Calculations on neutral Ru on the Nb site in tetragonal Nb2RuIr9 in P4/mmm, no. 123 (cell size N_atoms = 48) with r²SCAN yield a mean radial displacement of the defect's first coordination shell (positive outward) of -0.018 Å and a maximum atomic displacement in the host lattice of 0.036 Å.

Calculations on the (11-20) facet of trigonal CsNa5Bi2 in P3m1, no. 156 (13.6 Å thin film) with DFT-LDA yield a theoretical VBM–CBM gap of 0.0 eV.

Calculations on a neutral Hg self-interstitial in orthorhombic BaHgSnS4 in Ama2, no. 40 (28 atoms per supercell, pure elements as reference) with WC (remark: doubtful: it includes the strain energy of another functional's geometry) yield a defect formation energy of 0.9 eV.

Calculations on the (110) facet of tetragonal HfTa2Mn3 in P4/mmm, no. 123 (8.6 Å thin film) with HSE yield a net magnetization of 0.6 μ_B/atom.

Calculations on a neutral Se self-interstitial in orthorhombic WSSe in Pmma, no. 51 (cell size N_atoms = 24) with vdW-DF3-opt1 (remark: doubtful: the cells may differ in a second way, such as a distortion that only some of them made, so their differences needn't come from the stated change) yield a theoretical largest eigenvalue gap in the neighborhood of the Fermi level of 0.726 eV and a theoretical energy of the lowest unoccupied state relative to the highest occupied state of 0.726 eV. In the lab, WSSe (P3m1) shows an optical gap of 1.84 eV (film, 1 layer, photoluminescence band centre).

With GGA-PBEsol, we obtain for Cd incorporated on the Ag sublattice in trigonal Sr6AgCu in P-31c, no. 163 (1 out of 4) a substitution energy E_sub of 0.3 eV.

With GAM, we obtain for a neutral Sr-on-Ca antisite in SrCa3Pt in Pm-3m (40-atom cell, from the pure elements) (remark: doubtful: it includes the strain energy of another functional's geometry) a defect formation energy of 0.2 eV.

Calculations on neutral Ga on the Ca site in hexagonal CaPtGa in P-6m2, no. 187 (36 atoms per supercell, pure elements as reference) with PET-OMAD-S (machine-learned potential) yield a defect formation energy of 1.1 eV.